Task: estimate the r2SCAN result for Tl$_{2}$NaKCl$_{4}$ (P2/m, #10) (with the lattice vectors of KNaTl$_{2}$Br$_{4}$) (remark: without LO-TO splitting).
Answer: top optical phonon 142 cm⁻¹

Q: What does PBEsol give for ZnBeS$_{2}$ (Pmc2$_{1}$, #26) (remark: without LO-TO splitting)?
A: The top optical phonon is 582 cm⁻¹.

Q: What does PBEsol give for Tl$_{2}$HSeBr (P2$_{1}$/m, #11) (under biaxial strain of +2.4% in the (001) plane) (remark: without LO-TO splitting)?
A: The top optical phonon is 2219 cm⁻¹.

Q: What does MACE-MPA-0 (machine-learned potential) give for PdIrBaO$_{6}$ (P312, #149) (under biaxial strain of -2.4% in the (0001) plane) (remark: without LO-TO splitting)?
A: The top optical phonon is 624 cm⁻¹.

Q: What does HSE06 give for Al$_{4}$Ag (R$\bar{3}$m, #166) (remark: without LO-TO splitting)?
A: The top optical phonon is 319 cm⁻¹.

Q: What does HISS give for SbAlO$_{2}$S (P4mm, #99) (remark: without LO-TO splitting)?
A: The top optical phonon is 612 cm⁻¹.

Q: What does r2SCAN+rVV10 give for Sn$_{2}$S$_{3}$ (C2/m, #12) (remark: without LO-TO splitting)?
A: The top optical phonon is 298 cm⁻¹.

Q: What does r2SCAN give for Cu$_{3}$AsTe$_{2}$Se$_{2}$ (C2, #5) (remark: without LO-TO splitting)?
A: The top optical phonon is 208 cm⁻¹.

Q: What does r2SCAN give for Ga$_{3}$NiSc$_{2}$ (P3m1, #156) (remark: without LO-TO splitting)?
A: The top optical phonon is 252 cm⁻¹.

Task: estimate the r2SCAN+D3(BJ) result for SiGeCl4 (Pmn21) (+3% biaxial strain in the (100) plane) (remark: without LO-TO splitting).
Answer: top optical phonon 607 cm⁻¹

Q: What does PBEsol give for Al$_{2}$GaInP$_{2}$Sb$_{2}$ (P2, #3) ((001)-plane biaxial strain: +2.4%, cell clamped out of plane) (remark: without LO-TO splitting)?
A: The top optical phonon is 351 cm⁻¹.

Task: estimate the HSE06 result for Au$_{3}$N (Pm$\bar{3}$m, #221) (remark: without LO-TO splitting).
Answer: top optical phonon 469 cm⁻¹

Q: What does HSE06 give for Ti4RhPd (P4/mmm) (-2% biaxial strain in the (001) plane) (remark: without LO-TO splitting)?
A: The top optical phonon is 344 cm⁻¹.

Q: What does r2SCAN give for AgSO$_{4}$ (P$\bar{1}$, #2) (under biaxial strain of +1.5% in the (010) plane) (remark: without LO-TO splitting)?
A: The top optical phonon is 1104 cm⁻¹.
When unstrained AgSO4 (beta, monoclinic CuSO4-related, P21/c) is measured, the highest zone-centre phonon is 1184 cm⁻¹ (powder, Raman spectroscopy).

Q: What does HSE06 give for NiRu$_{5}$ (P4/mmm, #123) (remark: without LO-TO splitting)?
A: The top optical phonon is 254 cm⁻¹.

Q: What does r2SCAN+D3(BJ) give for PtZrSSe$_{3}$ (P3m1, #156) (remark: without LO-TO splitting)?
A: The top optical phonon is 320 cm⁻¹.

Q: What does MACE-MPA-0 (machine-learned potential) give for Nb$_{3}$W$_{2}$TiC$_{3}$ (R3, #146) (remark: without LO-TO splitting)?
A: The top optical phonon is 583 cm⁻¹.

Task: estimate the WC result for PbZnP$_{2}$ (I$\bar{4}$2d, #122) (remark: without LO-TO splitting).
Answer: top optical phonon 348 cm⁻¹

Q: What does PBEsol give for Nb$_{4}$CN (Cmmm, #65) (with the lattice vectors of Hf$_{4}$CN) (remark: without LO-TO splitting)?
A: The top optical phonon is 552 cm⁻¹.

Task: estimate the r2SCAN+D3(BJ) result for ZrSn$_{4}$S$_{9}$Te (P3m1, #156) (remark: without LO-TO splitting).
Answer: top optical phonon 355 cm⁻¹

Task: estimate the WC result for 3R-InCuO$_{2}$ (remark: without LO-TO splitting).
Answer: top optical phonon 652 cm⁻¹
Measurements on it find a highest zone-centre phonon of 678 cm⁻¹ (3-layer polytype, powder, Raman).

Task: estimate the PBEsol result for SnSiO4 (I-4) (remark: without LO-TO splitting).
Answer: top optical phonon 938 cm⁻¹

Task: estimate the SG4 result for K3F2Br (Immm) (+1.5% uniaxial strain along [100]) (remark: without LO-TO splitting).
Answer: top optical phonon 215 cm⁻¹

Q: What does PBEsol give for Al5P2AsN2 (I-4m2) (at 3 GPa) (remark: without LO-TO splitting)?
A: The top optical phonon is 633 cm⁻¹.

Task: estimate the PET-MAD-S 1.6+D3(BJ) (machine-learned potential) result for ScGe$_{2}$NbO$_{8}$ (I$\bar{4}$, #82) (remark: without LO-TO splitting).
Answer: top optical phonon 799 cm⁻¹

Task: estimate the PET-OMat-S (machine-learned potential) result for AlGaMn$_{4}$ (Cmmm, #65) ((001)-plane biaxial strain: -3.6%, cell clamped out of plane) (remark: without LO-TO splitting).
Answer: top optical phonon 424 cm⁻¹

Task: estimate the BEEF-vdW result for ZnPb$_{2}$O$_{2}$Cl$_{2}$ (C2/m, #12) (remark: without LO-TO splitting).
Answer: top optical phonon 563 cm⁻¹

Task: estimate the r2SCAN result for BiGaO3 (Cm) (remark: without LO-TO splitting).
Answer: top optical phonon 651 cm⁻¹

Task: estimate the optB88-vdW result for HfSe3 (P21/m) (remark: without LO-TO splitting).
Answer: top optical phonon 268 cm⁻¹
In experiments on HfSe3 (P21/m), the highest zone-centre phonon is 296 cm⁻¹ (type B, Ag diatomic stretching mode, Raman scattering).

Task: estimate the AM05 result for PdRh$_{2}$MgB (P4/mmm, #123) (remark: without LO-TO splitting).
Answer: top optical phonon 579 cm⁻¹

Q: What does HSE06 give for PtCu3 (Pm-3m) (+1.2% biaxial strain in the (001) plane) (remark: without LO-TO splitting)?
A: The top optical phonon is 224 cm⁻¹.

Task: estimate the HSE06 result for Al$_{5}$InAsSb$_{5}$ (P3m1, #156) (under biaxial strain of +3% in the (11$\bar{2}$0) plane) (remark: without LO-TO splitting).
Answer: top optical phonon 341 cm⁻¹